Simulation summary

compound & symmetry & case & method & average volume per atom [Å^3/atom] & measured \\
\hline
Al2ZrO5 & Cmcm & - & r²SCAN & 11.1 & - \\
trigonal CSi5 & #156 & under 2 GPa & HSE06 & 16.4 & - \\
InN & P-6m2 & - & r²SCAN & 13.1 & InN (P63mc): volume 15.39 Å³/atom (diffraction) \\
tetragonal AuPt5 & #123 & under biaxial strain of +2.4% in the (001) plane & PBEsol & 15.5 & - \\